DFT results

Q: What does PET-OMAD-S (machine-learned potential) give for trigonal In$_{4}$Ga$_{2}$Sb$_{3}$As$_{3}$ (P3m1)?
A: The volume is 29 Å³/atom.

Experiment gives SeOF2 (Pca21) at ambient pressure a volume of 16.44 Å³/atom (diffraction).
Task: estimate the PET-OMat-S+D3(BJ) (machine-learned potential) result for monoclinic SeOF$_{2}$ (seleninyl fluoride) (P2$_{1}$/m) (P = 4 GPa).
Answer: volume 14 Å³/atom

Task: estimate the MS-PBEl result for BaPdAgSnGe (Imm2).
Answer: volume 24 Å³/atom

Task: estimate the MACE-MPA-0+D3(BJ) (machine-learned potential) result for monoclinic BaGaH$_{5}$ (P2$_{1}$).
Answer: volume 14 Å³/atom

Q: What does rev-vdW-DF2 give for orthorhombic Ba$_{2}$ScO$_{3}$ (Immm) (+1.5% axial strain in the [001] direction)?
A: The volume is 19 Å³/atom.

Q: What does EAM (force field) give for tetragonal WAg$_{2}$Cu (P4/mmm)?
A: The volume is 16 Å³/atom.

Q: What does PBEsol give for Zr2TiIr2In3 (Amm2)?
A: The volume is 19 Å³/atom.

Q: What does PBEsol give for rhombohedral FrKF$_{2}$ (R-3m) ((0001)-plane biaxial strain: -1.2%)?
A: The volume is 23 Å³/atom.

In the lab, In2O3 (R-3c) at ambient pressure shows a volume of 12.61 Å³/atom (diffraction).
Q: What does SevenNet-l3i5 (machine-learned potential) give for In2O3 (P63/mmc) (at 2 GPa)?
A: The volume is 14 Å³/atom.

Task: estimate the r2SCAN result for CrAlH6 (R-3, no. 148).
Answer: volume 8 Å³/atom

In the lab, unstrained AlN (P63mc) shows a volume of 10.43 Å³/atom (diffraction).
Task: estimate the r2SCAN result for AlN (R3m) (-1.6% uniaxial strain along [0001]).
Answer: volume 10 Å³/atom

Task: estimate the PET-OMAD-S (machine-learned potential) result for tetragonal KNaCdS$_{2}$ (I-4m2).
Answer: volume 25 Å³/atom

Task: estimate the PBEsol result for Cd2Zn2STe3 (Pmm2).
Answer: volume 28 Å³/atom

Task: estimate the LDA result for cubic TaNiSi (F-43m) ((001)-plane biaxial strain: -2%).
Answer: volume 14 Å³/atom

Q: What does LDA give for tetragonal AgGa$_{3}$As$_{2}$Te$_{2}$ (P-4m2)?
A: The volume is 25 Å³/atom.

Q: What does HSE12s give for tetragonal ZrV$_{3}$P$_{2}$ (I4mm)?
A: The volume is 14 Å³/atom.